Relaxed structures from a DFT study of I on Se's site in CdSe (P63mc)

They can include metastable forms and reference structures, such as a clean host or a free molecule. Learned potentials proposed many of the starting structures, and made any amorphous part.

A periodic cell (Cd24ISe23, charge +1), relaxed in r2SCAN+rVV10:
48
Lattice="8.6326 0 -7.0431 -4.3163 7.476 -7.0431 4.3163 7.476 7.0431" pbc="T T T"
Cd 4.325 4.973 -10.525
Cd 1.901 8.577 -10.466
Se 4.308 4.987 -7.899
Se 2.142 8.703 -7.878
Se 6.483 8.714 -7.881
Cd 4.309 9.96 -7.054
Cd 2.14 6.201 -7.016
Cd 6.462 6.215 -7.033
Cd 8.644 9.964 -7.012
Cd 6.483 13.692 -7.036
Se 4.288 2.52 -4.419
I 8.642 2.491 -4.411
Se -2.158 6.187 -4.419
Se 2.167 6.237 -4.384
Se 6.439 6.254 -4.395
Se 0.05 9.994 -4.399
Se 4.319 9.969 -4.42
Se 8.625 9.972 -4.381
Se 6.482 13.662 -4.399
Cd 0.02 4.98 -3.547
Cd 4.306 4.992 -3.483
Cd 2.192 8.724 -3.508
Cd 6.462 8.746 -3.515
Cd 4.312 12.44 -3.519
Cd 0.019 12.471 -3.483
Cd 8.64 5.283 -3.418
Cd -1.874 8.564 -3.417
Se 2.191 1.217 -0.9
Se -0.003 5.021 -0.897
Se 4.319 4.98 -0.857
Se 2.152 8.723 -0.872
Se 6.458 8.715 -0.876
Se 10.739 8.691 -0.902
Se -0.006 12.446 -0.858
Se 4.317 12.446 -0.88
Se 8.622 4.99 -0.836
Cd -0.013 2.48 -0.354
Cd 4.307 2.5 0.007
Cd 2.167 6.236 -0.015
Cd 6.457 6.241 0.025
Cd 4.307 9.962 0.004
Cd 8.602 9.97 -0.021
Cd 2.159 13.681 -0.021
Se 2.203 6.243 2.627
Se 4.318 9.965 2.649
Se 6.481 6.223 2.657
Cd 2.154 8.733 3.493
Cd 6.472 8.713 3.494

A periodic cell (Cd24ISe23, charge -1), relaxed in r2SCAN+rVV10:
48
Lattice="8.6326 0 -7.0431 -4.3163 7.476 -7.0431 4.3163 7.476 7.0431" pbc="T T T"
Cd 1.771 8.623 -10.369
Se 6.505 8.669 -8.124
Se 4.258 4.923 -7.837
Se 2.183 8.683 -7.798
Cd 6.511 6.171 -7.197
Cd 4.433 9.936 -7.16
Cd 2.079 6.143 -7.003
Cd -2.061 6.034 -6.751
Cd 0.149 10.036 -6.826
Se -2.013 8.634 -6.549
Se 6.42 6.271 -4.508
Se 4.313 10.024 -4.501
Se 8.569 9.971 -4.548
Se 4.109 2.463 -4.371
Se 2.11 6.191 -4.375
Se 6.505 13.749 -4.417
I 8.354 2.611 -4.345
Se 0.199 10.249 -4.166
Se -2.17 5.995 -4.095
Cd -1.956 8.654 -3.811
Cd 4.263 12.548 -3.712
Cd 4.327 4.957 -3.593
Cd 2.209 8.705 -3.591
Cd 6.448 8.755 -3.646
Cd 0.067 4.796 -3.393
Cd 8.606 5.326 -3.403
Cd 8.521 12.354 -3.426
Cd 1.819 1.424 -3.34
Cd 0.463 2.074 -1.129
Se 4.283 12.499 -1.054
Se 2.128 8.578 -0.96
Se 6.511 8.711 -1.017
Se 10.811 8.782 -0.96
Se 4.337 4.921 -0.934
Se 8.664 5.025 -0.811
Se 0.053 12.522 -0.79
Se 0.022 4.775 -0.75
Cd 4.281 9.963 -0.347
Cd 0.009 9.95 -0.171
Cd 6.424 6.255 -0.05
Cd 2.144 6.102 -0.024
Cd 10.843 6.341 -0.032
Cd 8.646 9.889 0.05
Se 4.137 10.052 2.249
Se 2.191 6.272 2.632
Se 6.513 6.47 2.559
Cd 2.131 8.809 3.42
Cd 4.456 5.284 3.625

A periodic cell (Cd48ISe47, charge +1), relaxed in r2SCAN+rVV10:
96
Lattice="0 0 14.0861 12.9489 7.476 0 0 14.9521 0" pbc="T T T"
I 0.01 2.486 2.629
Se 4.371 2.524 2.625
Se 6.495 6.242 2.639
Se 2.209 6.254 2.621
Se 0.008 9.957 2.64
Se 4.322 9.97 2.627
Se 8.597 10.002 2.619
Se 2.161 13.658 2.619
Se 6.466 13.716 2.64
Se 10.752 13.734 2.628
Se 8.641 17.448 2.632
Se 10.8 21.133 2.626
Cd 2.177 8.747 3.528
Cd 6.455 8.726 3.526
Cd 4.335 12.437 3.528
Cd 6.513 16.197 3.534
Cd 10.785 16.229 3.535
Cd 8.622 19.916 3.532
Cd 4.354 5.008 3.553
Cd 0.007 5.307 3.629
Cd 10.517 8.566 3.627
Cd 0.008 12.428 3.552
Cd 8.607 12.482 3.553
Cd 2.456 16.034 3.632
Se -0.001 4.997 6.218
Se 4.318 4.986 6.183
Se 8.627 4.981 6.17
Se 2.158 8.722 6.166
Se 6.473 8.72 6.164
Se 10.777 8.712 6.217
Se 0.004 12.456 6.182
Se 4.32 12.459 6.165
Se 8.63 12.46 6.182
Se 2.171 16.191 6.218
Se 6.478 16.194 6.171
Se 10.792 16.204 6.172
Cd 4.317 9.967 7.045
Cd 2.18 6.247 7.067
Cd 6.479 6.235 7.054
Cd 0.004 9.961 7.055
Cd 8.604 9.978 7.066
Cd 12.946 9.966 7.052
Cd 2.166 13.676 7.067
Cd 6.469 13.707 7.055
Cd 10.765 13.726 7.067
Cd 8.633 17.444 7.055
Cd 4.346 17.456 7.067
Cd 10.788 21.147 7.066
Se 0 2.49 9.701
Se 4.33 2.499 9.699
Se 2.171 6.235 9.7
Se 6.479 6.231 9.691
Se 0.001 9.962 9.692
Se 4.316 9.967 9.684
Se 8.62 9.977 9.699
Se 2.158 13.691 9.699
Se 6.471 13.709 9.692
Se 10.779 13.713 9.7
Se 8.634 17.443 9.693
Se 10.791 21.165 9.698
Cd -0.001 5.006 10.529
Cd 10.768 8.708 10.524
Cd 2.179 16.186 10.527
Cd 4.327 4.989 10.561
Cd 2.16 8.728 10.558
Cd 6.465 8.719 10.556
Cd 0 12.447 10.561
Cd 4.323 12.453 10.557
Cd 8.623 12.467 10.562
Cd 6.481 16.196 10.563
Cd 10.79 16.205 10.563
Cd 8.626 19.93 10.562
Se -0.001 5.032 13.186
Se 4.324 4.985 13.206
Se 8.623 4.977 13.205
Se 2.158 8.731 13.201
Se 6.463 8.714 13.2
Se 10.742 8.692 13.183
Se -0.001 12.451 13.207
Se 4.329 12.454 13.2
Se 8.629 12.468 13.207
Se 2.201 16.173 13.185
Se 6.483 16.193 13.205
Se 10.792 16.208 13.206
Cd 12.944 9.964 13.711
Cd 2.183 6.247 14.053
Cd 6.479 6.231 14.08
Cd 0.002 9.962 14.081
Cd 4.316 9.967 14.074
Cd 8.601 9.981 14.051
Cd 2.165 13.674 14.051
Cd 6.471 13.709 14.081
Cd 10.771 13.726 14.064
Cd 8.633 17.443 14.078
Cd 4.344 17.453 14.061
Cd 10.785 21.149 14.063

A periodic cell (Cd24ISe23, charge +1), relaxed in HSE06:
48
Lattice="8.6326 0 -7.0431 -4.3163 7.476 -7.0431 4.3163 7.476 7.0431" pbc="T T T"
Cd 4.325 4.973 -10.525
Cd 1.901 8.577 -10.466
Se 4.308 4.987 -7.899
Se 2.142 8.703 -7.878
Se 6.483 8.714 -7.881
Cd 4.309 9.96 -7.054
Cd 2.14 6.201 -7.016
Cd 6.462 6.215 -7.033
Cd 8.644 9.964 -7.012
Cd 6.483 13.692 -7.036
Se 4.288 2.52 -4.419
I 8.642 2.491 -4.411
Se -2.158 6.187 -4.419
Se 2.167 6.237 -4.384
Se 6.439 6.254 -4.395
Se 0.05 9.994 -4.399
Se 4.319 9.969 -4.42
Se 8.625 9.972 -4.381
Se 6.482 13.662 -4.399
Cd 0.02 4.98 -3.547
Cd 4.306 4.992 -3.483
Cd 2.192 8.724 -3.508
Cd 6.462 8.746 -3.515
Cd 4.312 12.44 -3.519
Cd 0.019 12.471 -3.483
Cd 8.64 5.283 -3.418
Cd -1.874 8.564 -3.417
Se 2.191 1.217 -0.9
Se -0.003 5.021 -0.897
Se 4.319 4.98 -0.857
Se 2.152 8.723 -0.872
Se 6.458 8.715 -0.876
Se 10.739 8.691 -0.902
Se -0.006 12.446 -0.858
Se 4.317 12.446 -0.88
Se 8.622 4.99 -0.836
Cd -0.013 2.48 -0.354
Cd 4.307 2.5 0.007
Cd 2.167 6.236 -0.015
Cd 6.457 6.241 0.025
Cd 4.307 9.962 0.004
Cd 8.602 9.97 -0.021
Cd 2.159 13.681 -0.021
Se 2.203 6.243 2.627
Se 4.318 9.965 2.649
Se 6.481 6.223 2.657
Cd 2.154 8.733 3.493
Cd 6.472 8.713 3.494

A periodic cell (Cd24ISe23, net moment 1 μB), relaxed in HSE06:
48
Lattice="8.6326 0 -7.0431 -4.3163 7.476 -7.0431 4.3163 7.476 7.0431" pbc="T T T"
Cd 4.332 4.974 -10.534
Cd 1.9 8.578 -10.481
Se 4.302 4.981 -7.91
Se 2.14 8.701 -7.892
Se 6.48 8.706 -7.89
Cd 4.306 9.956 -7.069
Cd 2.136 6.201 -7.027
Cd 6.453 6.205 -7.038
Cd 6.478 13.693 -7.042
Se 4.288 2.519 -4.44
I 8.645 2.491 -4.442
Se -2.162 6.198 -4.435
Se 2.17 6.243 -4.397
Se 6.446 6.246 -4.407
Se 0.052 9.999 -4.407
Se 4.326 9.973 -4.435
Se 8.63 9.974 -4.398
Se 6.486 13.661 -4.409
Cd 0.013 4.992 -3.565
Cd 4.307 4.989 -3.501
Cd 2.198 8.732 -3.523
Cd 6.466 8.743 -3.535
Cd 4.313 12.442 -3.524
Cd 0.028 12.48 -3.494
Cd 8.652 5.289 -3.426
Cd -1.882 8.575 -3.42
Se 2.195 1.214 -0.91
Se -0.01 5.024 -0.915
Se 4.318 4.974 -0.876
Se 2.153 8.726 -0.887
Se 6.451 8.709 -0.895
Se 10.734 8.687 -0.922
Se -0.012 12.447 -0.871
Se 4.313 12.442 -0.887
Se 8.622 4.984 -0.849
Cd -0.013 2.482 -0.397
Cd 4.306 2.5 0.002
Cd 2.165 6.235 -0.044
Cd 6.456 6.237 0.009
Cd 0.008 9.963 0.013
Cd 4.308 9.957 -0.002
Cd 8.596 9.963 -0.04
Cd 2.154 13.677 -0.036
Se 2.211 6.239 2.599
Se 6.49 6.228 2.641
Se 4.319 9.971 2.644
Cd 2.154 8.727 3.471
Cd 6.472 8.717 3.488

A periodic cell (Cd24ISe23, charge -1), relaxed in HSE06:
48
Lattice="8.6326 0 -7.0431 -4.3163 7.476 -7.0431 4.3163 7.476 7.0431" pbc="T T T"
Cd 1.789 8.626 -10.378
Se 6.5 8.677 -8.125
Se 4.261 4.933 -7.852
Se 2.169 8.681 -7.805
Cd 6.509 6.183 -7.197
Cd 4.417 9.938 -7.172
Cd 2.082 6.145 -7.006
Cd -2.069 6.048 -6.761
Cd 0.137 10.036 -6.829
Se -2.02 8.644 -6.528
Se 6.423 6.267 -4.502
Se 4.322 10.014 -4.51
Se 8.575 9.967 -4.542
Se 4.121 2.453 -4.381
Se 2.115 6.198 -4.377
Se 6.49 13.74 -4.407
I 8.368 2.61 -4.332
Se 0.191 10.218 -4.179
Se -2.16 6.007 -4.114
Cd -1.96 8.653 -3.812
Cd 4.259 12.532 -3.696
Cd 4.322 4.953 -3.591
Cd 2.216 8.704 -3.583
Cd 6.453 8.751 -3.638
Cd 0.062 4.811 -3.397
Cd 8.614 5.308 -3.421
Cd 8.536 12.359 -3.44
Cd 1.834 1.412 -3.347
Cd 0.462 2.091 -1.127
Se 2.131 8.597 -0.954
Se 6.498 8.715 -1.005
Se 10.813 8.772 -0.967
Se 4.281 12.495 -1.038
Se 4.331 4.931 -0.927
Se 0.024 4.799 -0.766
Se 8.655 5.027 -0.827
Se 0.049 12.515 -0.791
Cd 4.279 9.968 -0.314
Cd -0.001 9.945 -0.167
Cd 2.146 6.12 -0.017
Cd 6.42 6.257 -0.049
Cd 10.833 6.334 -0.025
Cd 8.65 9.899 0.034
Se 4.144 10.058 2.269
Se 2.201 6.268 2.639
Se 6.51 6.448 2.565
Cd 2.142 8.808 3.412
Cd 4.452 5.253 3.628

A periodic cell (Cd24ISe23, charge +1), relaxed in DD-RSH-CAM:
48
Lattice="8.6326 0 -7.0431 -4.3163 7.476 -7.0431 4.3163 7.476 7.0431" pbc="T T T"
Cd 4.325 4.973 -10.525
Cd 1.901 8.577 -10.466
Se 4.308 4.987 -7.899
Se 2.142 8.703 -7.878
Se 6.483 8.714 -7.881
Cd 4.309 9.96 -7.054
Cd 2.14 6.201 -7.016
Cd 6.462 6.215 -7.033
Cd 8.644 9.964 -7.012
Cd 6.483 13.692 -7.036
Se 4.288 2.52 -4.419
I 8.642 2.491 -4.411
Se -2.158 6.187 -4.419
Se 2.167 6.237 -4.384
Se 6.439 6.254 -4.395
Se 0.05 9.994 -4.399
Se 4.319 9.969 -4.42
Se 8.625 9.972 -4.381
Se 6.482 13.662 -4.399
Cd 0.02 4.98 -3.547
Cd 4.306 4.992 -3.483
Cd 2.192 8.724 -3.508
Cd 6.462 8.746 -3.515
Cd 4.312 12.44 -3.519
Cd 0.019 12.471 -3.483
Cd 8.64 5.283 -3.418
Cd -1.874 8.564 -3.417
Se 2.191 1.217 -0.9
Se -0.003 5.021 -0.897
Se 4.319 4.98 -0.857
Se 2.152 8.723 -0.872
Se 6.458 8.715 -0.876
Se 10.739 8.691 -0.902
Se -0.006 12.446 -0.858
Se 4.317 12.446 -0.88
Se 8.622 4.99 -0.836
Cd -0.013 2.48 -0.354
Cd 4.307 2.5 0.007
Cd 2.167 6.236 -0.015
Cd 6.457 6.241 0.025
Cd 4.307 9.962 0.004
Cd 8.602 9.97 -0.021
Cd 2.159 13.681 -0.021
Se 2.203 6.243 2.627
Se 4.318 9.965 2.649
Se 6.481 6.223 2.657
Cd 2.154 8.733 3.493
Cd 6.472 8.713 3.494

A periodic cell (Cd24ISe23, net moment 1 μB), relaxed in DD-RSH-CAM:
48
Lattice="8.6326 0 -7.0431 -4.3163 7.476 -7.0431 4.3163 7.476 7.0431" pbc="T T T"
Cd 4.332 4.974 -10.534
Cd 1.9 8.578 -10.481
Se 4.302 4.981 -7.91
Se 2.14 8.701 -7.892
Se 6.48 8.706 -7.89
Cd 4.306 9.956 -7.069
Cd 2.136 6.201 -7.027
Cd 6.453 6.205 -7.038
Cd 6.478 13.693 -7.042
Se 4.288 2.519 -4.44
I 8.645 2.491 -4.442
Se -2.162 6.198 -4.435
Se 2.17 6.243 -4.397
Se 6.446 6.246 -4.407
Se 0.052 9.999 -4.407
Se 4.326 9.973 -4.435
Se 8.63 9.974 -4.398
Se 6.486 13.661 -4.409
Cd 0.013 4.992 -3.565
Cd 4.307 4.989 -3.501
Cd 2.198 8.732 -3.523
Cd 6.466 8.743 -3.535
Cd 4.313 12.442 -3.524
Cd 0.028 12.48 -3.494
Cd 8.652 5.289 -3.426
Cd -1.882 8.575 -3.42
Se 2.195 1.214 -0.91
Se -0.01 5.024 -0.915
Se 4.318 4.974 -0.876
Se 2.153 8.726 -0.887
Se 6.451 8.709 -0.895
Se 10.734 8.687 -0.922
Se -0.012 12.447 -0.871
Se 4.313 12.442 -0.887
Se 8.622 4.984 -0.849
Cd -0.013 2.482 -0.397
Cd 4.306 2.5 0.002
Cd 2.165 6.235 -0.044
Cd 6.456 6.237 0.009
Cd 0.008 9.963 0.013
Cd 4.308 9.957 -0.002
Cd 8.596 9.963 -0.04
Cd 2.154 13.677 -0.036
Se 2.211 6.239 2.599
Se 6.49 6.228 2.641
Se 4.319 9.971 2.644
Cd 2.154 8.727 3.471
Cd 6.472 8.717 3.488

A periodic cell (Cd24ISe23, charge -1), relaxed in DD-RSH-CAM:
48
Lattice="8.6326 0 -7.0431 -4.3163 7.476 -7.0431 4.3163 7.476 7.0431" pbc="T T T"
Cd 1.792 8.627 -10.378
Se 6.5 8.677 -8.128
Se 4.259 4.934 -7.85
Se 2.17 8.681 -7.803
Cd 6.508 6.184 -7.199
Cd 4.417 9.938 -7.174
Cd 2.081 6.146 -7.006
Cd -2.068 6.045 -6.754
Cd 0.137 10.037 -6.825
Se -2.018 8.641 -6.525
Se 6.423 6.266 -4.505
Se 4.322 10.012 -4.511
Se 8.576 9.965 -4.545
Se 4.122 2.454 -4.382
Se 2.112 6.198 -4.376
Se 6.493 13.741 -4.407
I 8.37 2.608 -4.342
Se 0.19 10.221 -4.172
Se -2.158 6.006 -4.104
Cd -1.962 8.655 -3.811
Cd 4.26 12.531 -3.7
Cd 4.321 4.954 -3.593
Cd 2.216 8.703 -3.584
Cd 6.453 8.75 -3.64
Cd 1.835 1.412 -3.35
Cd 0.064 4.808 -3.392
Cd 8.613 5.304 -3.423
Cd 8.535 12.357 -3.439
Cd 0.457 2.092 -1.113
Se 2.131 8.594 -0.955
Se 6.499 8.715 -1.007
Se 10.809 8.774 -0.965
Se 4.28 12.498 -1.043
Se 4.331 4.931 -0.93
Se 0.022 4.797 -0.757
Se 8.656 5.026 -0.826
Se 0.049 12.517 -0.789
Cd 4.279 9.969 -0.322
Cd 0 9.946 -0.17
Cd 6.421 6.257 -0.052
Cd 2.147 6.118 -0.016
Cd 10.833 6.335 -0.024
Cd 8.648 9.9 0.035
Se 4.145 10.061 2.261
Se 2.2 6.267 2.64
Se 6.513 6.449 2.562
Cd 2.144 8.809 3.411
Cd 4.452 5.257 3.631
